DFT results

Within WC, CdMg2Sb2 in P-3m1 is found to have a density of states within about 0.2 eV of the Fermi energy of 0.183 states/eV per atom.
orthorhombic HfVSi<sub>4</sub> in Amm2 was studied in DFT (r2SCAN), where its density of states within about 0.2 eV of the Fermi energy equals 0.549 states/eV per atom.
In3GaP4 in P-43m was studied in DFT (PBEsol), where its electron effective mass equals 0.06 m_e.
Experiment gives ZnO (P63mc) a volume of 11.90 Å³/atom (293 K, diffraction). Within DFT (PBEsol), ZnO is found to have a cell volume per atom of 11.9 Å3/atom.